Simulation summary

| Formula | Symmetry | System | experiment | Method | Theoretical energy gap [eV] |
|---|---|---|---|---|---|
| GeSiC2 | P-6m2 | -2% uniaxial strain along [1-100] | - | HSE06 | 2.15 |
| antifluorite lithium selenide | Fm-3m, no. 225 | - | - | GLLB-SC | 5.25 |
| wurtzite beryllium oxide | - | - | band gap 10.5 eV (300 K, average over anisotropy) | LDA (VWN) | 7.66 |
| RbLuSe2 | R-3m, no. 166 | - | - | LDA | 1.70 |
| Nb2TaC3 | P-3m1 | on the lattice of Hf2TaC3 | - | optB86b-vdW | 0.00 |
| beryllium telluride | F-43m, no. 216 | +2.25% (001) biaxial strain | unstrained BeTe (F-43m): band gap 2.8 eV | GW (G₀W₀@PBE) | 2.50 |
| hexagonal lithium peroxide | - | at 1.5 gigapascals | LiO (P63/mmc) at ambient pressure: optical gap 3.0 eV (powder, 295 K, UV/Vis diffuse reflectance) | GW (G₀W₀@PBE) | 5.35 |
| In2NAs | R3m, no. 160 | - | - | PBEsol | 0.00 |